DFT-PBEsol run on FMnN (Cmmm) finished: mean density of states in a window of roughly ±0.4 eV centred on EF = 0.479 states/eV per atom, spin polarisation in the vicinity of the Fermi level = 20.63 %, maximum local spin moment = 2.786 Bohr magnetons
LAK run on TaMo2 (Fmmm) (remark: doubtful: it includes the strain energy of another functional's geometry) finished: formation energy per atom = -0.06 eV/atom
DFT (LDA) run on WS2, sheet, two layers, parallel, S over W (remark: doubtful) finished: E_vac − E_CBM = 4.17 eV
DFT-PBEsol run on ordered Cd0.5Mg0.25Zn0.25O (P-4m2), m/n superlattice, m = 1, n = 1 finished: bulk modulus = 117 GPa
DFT (LDA) run on cubic BaO3Zr (remark: doubtful: it includes the strain energy of another functional's geometry) finished: formation energy per atom = -3.68 eV/atom; vs observed: formation enthalpy = -1779.4 kJ/mol
DFT-PBEsol run on AlAs3In2 (P3m1) finished: mean nearest-neighbour (NN) spacing = 2.540 Å, cell parameter a = 4.204 Å, unit-cell edge length c = 10.30 Å, mean separation ⟨d⟩ between indium and its 4 closest neighbors = 2.608 Å
DFT-PBEsol run on TiMoN2 (P-6m2) finished: cell parameter a = 2.841 Å, unit-cell edge length c = 5.528 Å, density ρ = 7.386 g/cm3, mean nearest-neighbour (NN) spacing = 2.137 Å, mean separation ⟨d⟩ between titanium and its 6 closest neighbors = 2.161 Å
HSEsol run on ordered InP0.5As0.5 (P-4m2) finished: calculated VBM–CBM gap = 0.75 eV
MACE-MPA-0 (machine-learned potential) run on KLaO6RuTi (P4/mmm), m/n superlattice, m = 2, n = 2 finished: G_Hill = 73.36 GPa, isotropic Young's modulus in the Voigt–Reuss–Hill (VRH) scheme = 192.7 GPa, stiffness matrix element C11 = 256.4 GPa, stiffness matrix element C12 = 117.7 GPa, stiffness matrix element C13 = 128.0 GPa, stiffness matrix element C33 = 293.3 GPa
DFT-PBEsol run on ordered ZnSe0.5Te0.25S0.25 (Pm), m/n superlattice, m = 2, n = 2 finished: mean separation ⟨d⟩ between tellurium and its 4 closest neighbors = 2.561 Å, mean separation ⟨d⟩ between sulfur and its 4 closest neighbors = 2.374 Å
DFT (r2SCAN) run on GaIrRe6 (P4/mmm), m/n superlattice, m = 1, n = 1 finished: density ρ = 19.60 g/cm3, mean nearest-neighbour (NN) spacing = 2.728 Å, cell parameter a = 3.882 Å, unit-cell edge length c = 7.757 Å, mean separation ⟨d⟩ between iridium and its 12 closest neighbors = 2.730 Å, mean separation ⟨d⟩ between gallium and its 12 closest neighbors = 2.758 Å
DFT-PBEsol run on AgCu2Ni (P4/mmm) finished: V/N = 12.4 A^3/atom
PET-OMAD-S (machine-learned potential) run on BaLaSi4 (P6/mmm) finished: formation energy per atom = -0.51 eV/atom
DFT-PBEsol run on NiPtV (P4/nmm), m/n superlattice, m = 1, n = 1 finished: V/N = 14.4 A^3/atom
rSCAN run on LaBiTe2F2 (P3m1), 1 + 1 superlattice finished: average electron effective mass = 0.28 m_e
MACE-MPA-0 (machine-learned potential) run on Ni7Si4 (P-6m2) finished: stiffness matrix element C44 = 50.86 GPa, highest Γ-point phonon frequency of the simulation cell = 398.8 cm^-1
DFT-PBEsol run on CuMg2O4Zn (P-6m2), m/n superlattice, m = 1, n = 1 finished: V/N = 11.0 A^3/atom
PET-OMat-S (machine-learned potential) run on Sn (Fm-3m) finished: V/N = 28.0 A^3/atom; vs observed: Sn (I41/amd): volume = 27.06 Å³/atom (298 K, diffraction)
DFT-PBE run on CoNiTe4 (P-3m1), m/n superlattice, m = 2, n = 2 finished: mean density of states in a window of roughly ±0.4 eV centred on EF = 0.565 states/eV per atom
PET-OMat-S (machine-learned potential) run on α-NiS finished: formation energy per atom = -0.28 eV/atom; vs observed: formation enthalpy = -92.8 kJ/mol (NiAs type, 298 K)
PBEsol+D3(BJ) run on ordered Cd0.5Zn0.25Hg0.25S0.5Se0.5 (Pm), m/n superlattice, m = 1, n = 1 (remark: doubtful: the gap is so narrow that the bands may be crossed or inverted) finished: calculated VBM–CBM gap = 0.09 eV
hybrid DFT (HSE06) run on SnS2, sheet finished: E_vac − E_CBM = 4.95 eV
r2SCAN+rVV10 run on Se2Ta, 2D slab, bilayer, one layer rotated by 180°, Se at the hollow site finished: mean density of states in a window of roughly ±0.2 eV centred on EF = 0.759 states/eV per atom, adhesion energy between the two layers = 0.343 J m⁻²
DFT (LDA) run on ordered In0.5Ga0.5Se, 2D slab, two monolayers stacked with a 180° twist, selenium above indium (remark: doubtful) finished: E_vac − E_CBM = 4.84 eV